Calculated properties

- antiferrodistortive SrTiO$_3$, rhenium replacing strontium (Re$_\text{Sr}$), 1/8 substitution: DFT-HSE06 theoretical largest spacing between adjacent energy levels near the Fermi level 2.120 eV, theoretical electronic gap between occupied and empty levels 0.000 eV, highest spin magnetic moment among all atomic sites 1.635 μ_B; vs observed: undoped SrTiO3 (perovskite, I4/mcm): band gap = 3.22 eV (single crystal, 8 K, photoluminescence)
- ilmenite-type CdSnO$_3$, indium replacing tin (In$_\text{Sn}$), 1/8 substitution: M06-SX theoretical largest spacing between adjacent energy levels near the Fermi level 2.477 eV, theoretical electronic gap between occupied and empty levels 0.000 eV, cell spin magnetic moment 1 μ_B, highest spin magnetic moment among all atomic sites 0.128 μ_B; vs observed: undoped CdSnO3 (ilmenite, R-3): band gap = 3.07 eV
- SrSnO$_3$ (R$\bar{3}$c, rhombohedral): DFT-HSE06 theoretical largest spacing between adjacent energy levels near the Fermi level 3.515 eV, theoretical electronic gap between occupied and empty levels 3.515 eV; vs observed: SrSnO3 (Pnma): optical gap = 3.88 eV (298 K, direct allowed, undoped sample, UV-visible absorption)
- InGa$_3$Sb$_4$ (R3m, rhombohedral), neutral antisite indium on the gallium sublattice (In$_\text{Ga}$) (site 6 of 6), 48 atoms/cell: revPBE0 theoretical largest spacing between adjacent energy levels near the Fermi level 1.070 eV, theoretical electronic gap between occupied and empty levels 1.070 eV; vs observed: undoped Ga0.75In0.25Sb (alloy, F-43m): band gap = 0.5 eV (polycrystal, 300 K, electrical and optical)
- In$_5$P$_3$Sb$_2$ (C2, monoclinic): TM theoretical largest spacing between adjacent energy levels near the Fermi level 0.331 eV, theoretical electronic gap between occupied and empty levels 0.331 eV
- BaZnS$_2$O$_8$ (P$\bar{3}$, trigonal), neutral sulfur interstitial (S$_\text{i}$), 36 atoms/cell: GW (G0W0@r²SCAN) theoretical largest spacing between adjacent energy levels near the Fermi level 6.494 eV, theoretical electronic gap between occupied and empty levels 6.494 eV
- beta-V$_2$O$_5$: GW (G0W0@r²SCAN) theoretical largest spacing between adjacent energy levels near the Fermi level 2.945 eV, theoretical electronic gap between occupied and empty levels 2.945 eV; vs observed: V2O5 (Pmmn): band gap = 2.06 eV (powder, diffuse reflectance)
- InGaZnO$_4$ (R3m, rhombohedral), tin replacing zinc (Sn$_\text{Zn}$), 1/4 substitution: DFT-HSE06 theoretical largest spacing between adjacent energy levels near the Fermi level 1.833 eV, theoretical electronic gap between occupied and empty levels 1.123 eV; vs observed: undoped InGaZnO4 (phase not stated): band gap = 3.4 eV
- Cd2Hg2SeTe3 (Amm2), neutral Te-on-Cd antisite (next to 2 Se and 2 Te), 32-atom cell: B3LYP theoretical largest spacing between adjacent energy levels near the Fermi level 0.996 eV, theoretical electronic gap between occupied and empty levels 0.996 eV, cell spin magnetic moment 1.998 μ_B, highest spin magnetic moment among all atomic sites 0.831 μ_B
- PbSn3S4 (Pm), Br substituting for S (site 3 of 4), 1 in 16: r²SCAN+rVV10 theoretical largest spacing between adjacent energy levels near the Fermi level 0.633 eV, theoretical electronic gap between occupied and empty levels 0.000 eV
- PbGe4O9 (C2), neutral O vacancy (site 5 of 5), 28-atom cell: DFT-PBEsol theoretical largest spacing between adjacent energy levels near the Fermi level 2.414 eV, theoretical electronic gap between occupied and empty levels 2.414 eV
- NaBaGaF6 (P312), neutral Cu interstitial, 27-atom cell: DFT-PBEsol (remark: doubtful) theoretical largest spacing between adjacent energy levels near the Fermi level 2.102 eV